First-principles data

- CoCrN2 (#186): PBEsol enthalpy of formation -0.28 eV atom⁻¹
- Ta2W3Mo4 (#164): AM05 enthalpy of formation -0.12 eV atom⁻¹
- ordered CdS0.75Se0.125Te0.125 (#160): N12 (remark: doubtful: it includes the strain energy of another functional's geometry) enthalpy of formation -0.51 eV atom⁻¹
- RbInS2 (#119): LDA enthalpy of formation -1.11 eV atom⁻¹
- SrSnF6 (Fm-3m): LDA (remark: doubtful: it includes the strain energy of another functional's geometry) enthalpy of formation -3.26 eV atom⁻¹
- Ca4PCl5 (#12): LDA enthalpy of formation -2.34 eV atom⁻¹
- Pt2Al3 (#164): LDA enthalpy of formation -1.02 eV atom⁻¹; vs experimental value: formation enthalpy = -475 kJ/mol (quoted from the de Boer and Pretorius compilations)
- Ca2Ga2Se5 (#164): PET-MAD-S 1.6+D3(BJ) (machine-learned potential) enthalpy of formation -1.38 eV atom⁻¹
- TiTaNb2 (#216): r²SCAN enthalpy of formation 0.05 eV atom⁻¹
- InCu2Bi (Pmmn): r²SCAN enthalpy of formation 0.06 eV atom⁻¹
- HfRu2Si2 (I4/mmm): HSE06 enthalpy of formation -0.92 eV atom⁻¹
- CaAuRuSi2 (#119): r²SCAN enthalpy of formation -0.59 eV atom⁻¹
- HfZn2 (#191): rSCAN enthalpy of formation -0.28 eV atom⁻¹
- Ca3AlN3 (P4/mmm): HSE06 enthalpy of formation -0.73 eV atom⁻¹
- PtZn2 (#139): PBEsol enthalpy of formation -0.33 eV atom⁻¹
- YScZr (#107): HSE06 (remark: doubtful: it includes the strain energy of another functional's geometry) enthalpy of formation 0.13 eV atom⁻¹
- Mg3PdGa2Al3 (#189): r²SCAN+SOC enthalpy of formation -0.33 eV atom⁻¹
- Ti2PdNi3Al2 (#115): PBEsol enthalpy of formation -0.65 eV atom⁻¹
- Co2PdNi2 (#12): SevenNet-0 (machine-learned potential) enthalpy of formation 0.07 eV atom⁻¹
- Pb3Si2C3 (#42): HSE06 enthalpy of formation 0.86 eV atom⁻¹
- Mg2CdO3 (#71): r²SCAN enthalpy of formation -2.36 eV atom⁻¹
- HfNbMo2 (Pm): PET-OMat-S (machine-learned potential) enthalpy of formation 0.01 eV atom⁻¹
- Al2NP (#156): LAK (remark: doubtful: it includes the strain energy of another functional's geometry) enthalpy of formation -0.81 eV atom⁻¹
- MgCd3Hg2Se6 (#156): HSE06 enthalpy of formation -0.72 eV atom⁻¹
- MgRuSn (#47): SCAN enthalpy of formation -0.21 eV atom⁻¹
- ordered Cd0.5Zn0.5O (#194): MS2 enthalpy of formation -1.05 eV atom⁻¹
- AsOBr (#129): r²SCAN (remark: doubtful: it includes the strain energy of another functional's geometry) enthalpy of formation -0.73 eV atom⁻¹
- Ba2Al2Se5 (#164): rVV10 enthalpy of formation -1.27 eV atom⁻¹
- ordered CaZn2Al1.5Ga0.5 (#21): LDA enthalpy of formation -0.35 eV atom⁻¹
- GeZr2O6 (#8): PBEsol enthalpy of formation -2.76 eV atom⁻¹
- Ti3SSe3Te2 (P3m1): HSE06+D3(BJ) enthalpy of formation -1.18 eV atom⁻¹
- TiNb4CN4 (#156): PBEsol enthalpy of formation -1.17 eV atom⁻¹